At the PBEsol level, alpha-hafnium shows a c-axis resistivity–mean free path product of 11.29 10⁻¹⁶ Ω m².

At the PBE+D3 level, RbSe<sub>2</sub> (No. 139) shows a volume per atom of 36.5 Å3/atom.

Experiment gives CsCl (Pm-3m) a volume of 34.84 Å³/atom (diffraction). At the PBE level, cesium chloride (No. 216) shows a volume per atom of 59.6 Å3/atom.

At the PET-OMAD-S (machine-learned potential) level, NbRu<sub>2</sub>Ti (No. 225) shows a bulk modulus K of 225 GPa.

According to PET-OMAD-S (machine-learned potential), alpha-tantalum hemicarbide (No. 164) (remark: without LO-TO splitting) has a highest phonon wavenumber at q = 0 (without LO–TO splitting) of 671 cm-1.

Experiment gives unstrained InP (zincblende, F-43m) an electron mass of 0.077 m_e (300 K). According to SCAN, indium phosphide (ε_[001] = -3%, uniaxial) has an average electron effective mass of 0.07 m₀.

According to PBEsol, InAlN2 (P3m1) (+1.6% biaxial strain in the (0001) plane, other dimensions held) has an average nearest-neighbour interatomic distance of 1.972 angstrom, a shortest In nearest-neighbour distance of 2.114 angstrom and a longest In–neighbour distance in the first coordination sphere of 2.196 angstrom.

Experiment gives OsSe2 (Pa-3) a volume of 17.52 Å³/atom (diffraction). According to PBEsol, osmium diselenide (No. 136) has a volume per atom of 20.0 Å3/atom.